{"formula": "Cu2 O2 Sr1", "sg": "I4₁/amd", "case": "+1.5% biaxial strain in the (100) plane", "xc": "r²SCAN", "volume [A^3/atom]": 14.9}
{"formula": "Cu1 Nb1 O3", "sg": "C2/m", "case": "+4.5% uniaxial strain along [100]", "measured": "unstrained Cu1 Nb1 O3 (C2/m): volume 13.54 Å³/atom (diffraction)", "xc": "HSE", "volume [A^3/atom]": 14.3}
{"formula": "Al5 Co4 Ta1", "sg": "P4/mmm", "xc": "PBEsol+DMFT", "largest long-lived d-shell local moment in the paramagnetic state [μB]": 0.183, "max. d-shell μ_inst [μB]": 1.324, "quasiparticle mass enhancement": 1.336}
{"formula": "Mg2MnWO6", "sg": "P21/c", "case": "spins alternating (001) planes", "xc": "PBEsol+U", "magnetic moment [μ_B/atom]": 0.00}